Calculated properties

Measurements on MoP2 (Cmc21) find a = 3.145, b = 11.184, c = 4.984 Å (X-ray powder diffraction, on the paper's own axes). When MoP₂ (No. 36) is calculated with r²SCAN, the unit-cell edge length a is 3.163 angstrom, the b lattice parameter is 11.20 angstrom, the unit cell dimension c is 5.001 angstrom, the mass per unit volume is 5.922 g cm⁻³, the avg. NN distance rNN is 2.267 angstrom and the distance from molybdenum to the closest atom in its first coordination shell is 2.481 angstrom.
When NiCuIn₄ (No. 123) (at 6 GPa) is calculated with r²SCAN, the unit-cell edge length a is 4.300 angstrom, the unit cell dimension c is 6.120 angstrom, the mass per unit volume is 8.532 g cm⁻³, the avg. NN distance rNN is 2.626 angstrom, the distance from copper to the closest atom in its first coordination shell is 2.659 angstrom and the maximum first-shell bond length around copper is 2.659 angstrom.
When Cu₂CdSiSe₄ (No. 31) (+1% uniaxial strain along [010]) is calculated with HSE, the unit-cell edge length a is 8.011 angstrom, the b lattice parameter is 6.934 angstrom, the unit cell dimension c is 6.585 angstrom, the mass per unit volume is 5.298 g cm⁻³, the avg. NN distance rNN is 2.372 angstrom and the distance from selenium to the closest atom in its first coordination shell is 2.293 angstrom.
We ran rVV10 on SnGeSeTe (No. 31) and found that its unit-cell edge length a is 4.253 angstrom, its b lattice parameter is 11.96 angstrom, its unit cell dimension c is 4.614 angstrom, its mass per unit volume is 5.634 g cm⁻³ and its avg. NN distance rNN is 2.800 angstrom.
When Ta₃Pt (No. 223) is calculated with r²SCAN, the unit-cell edge length a is 5.164 angstrom, the mass per unit volume is 17.80 g cm⁻³, the avg. NN distance rNN is 2.658 angstrom and the mean interatomic distance between platinum and its 12 nearest neighbouring atoms is 2.887 angstrom.
When BeO (P42/mnm) is measured, a = 4.75, c = 2.74 Å (β) and the density is 2.69 g/cm³ (rutile, high-temperature form, above about 2050 C). When BeO (P42/mnm) is calculated with HSE, the unit-cell edge length a is 4.597 angstrom, the unit cell dimension c is 2.678 angstrom, the mass per unit volume is 2.935 g cm⁻³, the avg. NN distance rNN is 1.612 angstrom, the distance from beryllium to the closest atom in its first coordination shell is 1.612 angstrom and the maximum first-shell bond length around beryllium is 1.665 angstrom.
We ran r²SCAN on Au₂Ga₂Te₃Se (No. 5) (-3.6% biaxial strain in the (001) plane) and found that its unit-cell edge length a is 12.96 angstrom, its b lattice parameter is 5.971 angstrom, its unit cell dimension c is 6.382 angstrom, its mass per unit volume is 7.466 g cm⁻³, its avg. NN distance rNN is 2.547 angstrom and its distance from tellurium to the closest atom in its first coordination shell is 2.601 angstrom.
As measured, YSi2 (I41/amd) has a = 4.04, c = 13.42 Å (alpha-ThSi2 type) and a density of 4.39 g/cm³ (tetragonal, theoretical density). When ThSi2-type YSi₂ is calculated with GGA-PBEsol, the unit-cell edge length a is 3.916 angstrom, the unit cell dimension c is 14.64 angstrom, the mass per unit volume is 4.292 g cm⁻³ and the avg. NN distance rNN is 2.562 angstrom.
In the lab, MgTe (wurtzite, P63mc) at ambient pressure shows a density of 3.86 g/cm³ (calculated (X-ray) density). We ran r²SCAN on MgTe (R3m) (at 2 GPa) and found that its unit-cell edge length a is 4.499 angstrom, its unit cell dimension c is 33.01 angstrom, its mass per unit volume is 3.923 g cm⁻³, its avg. NN distance rNN is 2.753 angstrom, its distance from tellurium to the closest atom in its first coordination shell is 2.751 angstrom and its maximum first-shell bond length around tellurium is 2.757 angstrom.
We ran r²SCAN on Cs₃Ag₂Cl₂Br₃ (No. 139) (-1% uniaxial strain along [110]) and found that its unit-cell edge length a is 5.141 angstrom, its unit cell dimension c is 28.16 angstrom, its mass per unit volume is 4.128 g cm⁻³, its avg. NN distance rNN is 3.044 angstrom, its distance from bromine to the closest atom in its first coordination shell is 2.645 angstrom and its maximum first-shell bond length around bromine is 4.017 angstrom.
We ran r²SCAN on CdMgS₂ (No. 31) (+2.4% uniaxial strain along [001]) and found that its unit-cell edge length a is 4.039 angstrom, its b lattice parameter is 8.075 angstrom, its unit cell dimension c is 5.903 angstrom, its mass per unit volume is 3.464 g cm⁻³, its avg. NN distance rNN is 2.475 angstrom and its distance from sulfur to the closest atom in its first coordination shell is 2.449 angstrom.
When CaHfGeO₅ (No. 15) is calculated with r²SCAN, the unit-cell edge length a is 6.829 angstrom, the b lattice parameter is 9.104 angstrom, the unit cell dimension c is 7.440 angstrom, the mass per unit volume is 5.808 g cm⁻³, the avg. NN distance rNN is 1.879 angstrom and the conventional unit-cell parameter β is 113.4 deg.
We ran r²SCAN on TaPt5 (C2/m) (-3% biaxial strain in the (001) plane) and found that its unit-cell edge length a is 8.719 angstrom, its b lattice parameter is 3.781 angstrom, its unit cell dimension c is 5.812 angstrom, its mass per unit volume is 21.06 g cm⁻³, its avg. NN distance rNN is 2.707 angstrom and its distance from platinum to the closest atom in its first coordination shell is 2.695 angstrom.
When RbBrF2 (P63/mmc) (-1% biaxial strain in the (0001) plane) is calculated with HSE, the unit-cell edge length a is 4.546 angstrom, the unit cell dimension c is 12.36 angstrom, the mass per unit volume is 3.053 g cm⁻³, the avg. NN distance rNN is 2.185 angstrom, the distance from bromine to the closest atom in its first coordination shell is 1.961 angstrom and the maximum first-shell bond length around bromine is 1.961 angstrom.
When In₃AlP₂As₂ (No. 156) is calculated with HSE, the unit-cell edge length a is 4.157 angstrom, the unit cell dimension c is 13.71 angstrom, the mass per unit volume is 4.722 g cm⁻³, the avg. NN distance rNN is 2.532 angstrom, the distance from phosphorus to the closest atom in its first coordination shell is 2.491 angstrom and the maximum first-shell bond length around phosphorus is 2.573 angstrom.
We ran r²SCAN on Mg₂CdP₂ (No. 156) and found that its unit-cell edge length a is 4.157 angstrom, its unit cell dimension c is 6.652 angstrom, its mass per unit volume is 3.720 g cm⁻³ and its avg. NN distance rNN is 2.616 angstrom.